Ta3NbN4O4 (Cm) | GGA-PBEsol | volume: 13.4 Å^3/atom
SbGaS3 (R3c) | LDA | volume: 21.0 Å^3/atom
Y2TeSe (P4mm) | OFR2 | volume: 25.9 Å^3/atom
RhPdAg4 (Pmmm) | r²SCAN | volume: 16.2 Å^3/atom
2H-SnS2 (P-3m1), uniaxially strained by -3% along [1-100] | PET-OMAD-S+D3(BJ) (machine-learned potential) | volume: 20.8 Å^3/atom
ilmenite-type CaPbO3 (R-3) | GGA-PBEsol | volume: 14.4 Å^3/atom
Cu5Au (P2/m) | MACE-MPA-0 (machine-learned potential) | volume: 13.1 Å^3/atom
Lu4Se3S3 (Pmc21) | GGA-PBEsol | volume: 21.2 Å^3/atom
BiPS (P1) | optB88-vdW (remark: doubtful: the cells may differ in a second way, such as a distortion that only some of them made, so their differences needn't come from the stated change) | volume: 27.0 Å^3/atom
B2 AlRu (Pm-3m) | revTPSS | volume: 13.3 Å^3/atom [measured: volume 13.39 Å³/atom (diffraction)]
Ga2Al4P3Sb3 (P3m1) | r²SCAN | volume: 24.7 Å^3/atom
FrAgCu2TeSe (Cm), 1/1 SL | r2SCAN+D3(BJ)-ATM | volume: 33.6 Å^3/atom
Ga5PAs4 (I-4m2), -0.8% (001) biaxial strain | PET-MAD-S 1.6 (machine-learned potential) | volume: 22.1 Å^3/atom
NbSnS2Se2 (P-3m1) | rVV10 | volume: 23.1 Å^3/atom
Hf3Al4B2 (R32) | LAK | volume: 15.4 Å^3/atom
In4Al2PAs5 (P3m1) | PET-OMAD-S (machine-learned potential) | volume: 25.9 Å^3/atom
BaB2SnO6 (R-3), -0.5% (0001) biaxial strain | r2SCAN+SOC | volume: 12.9 Å^3/atom
Sn3Pb5O12 (P1), -0.5% (001) biaxial strain | r²SCAN | volume: 14.8 Å^3/atom
Cu2CdSiSeTe3 (Cm) | r2SCAN+rVV10+SOC | volume: 26.1 Å^3/atom
Cd2SiGePSbAs2 (P1) | SevenNet-l3i5 (machine-learned potential) | volume: 26.3 Å^3/atom
YLuH4 (P4/nmm), 2 + 2 superlattice | optB88-vdW | volume: 10.9 Å^3/atom
B2 RhAl (Pm-3m), -2% biaxial strain in the (110) plane | r2SCAN+rVV10 | volume: 12.8 Å^3/atom
RbNbF3 (Pm-3m) | GGA-PBEsol (remark: doubtful: the cells may be in different spin or electronic states, so their differences needn't come from the stated change) | volume: 15.7 Å^3/atom
KAlO2 (Pna21) | MACE-MPA-0+D3(BJ) (machine-learned potential) | volume: 14.7 Å^3/atom [measured: KAlO2 (Pbca): volume 14.35 Å³/atom (300 K, diffraction)]
Sn11C (P3m1) | r2SCAN+SOC | volume: 32.1 Å^3/atom
Cd5S2Se3 (I-4m2) | PET-OMat-S (machine-learned potential) | volume: 28.3 Å^3/atom
Ba2Ca2IBr7 (Cm) | rev-vdW-DF2 | volume: 38.5 Å^3/atom
NiSn2Pb2 (Immm) | SOGGA11 | volume: 26.3 Å^3/atom
AlW4 (I4/m) | mBEEF | volume: 15.2 Å^3/atom
Sc2SnSb (R-3m) | MACE-MPA-0 (machine-learned potential) | volume: 25.4 Å^3/atom
Pb2Se3S (R-3m) | HSE | volume: 28.8 Å^3/atom
YAlTe2 (Pm) | LDA | volume: 25.0 Å^3/atom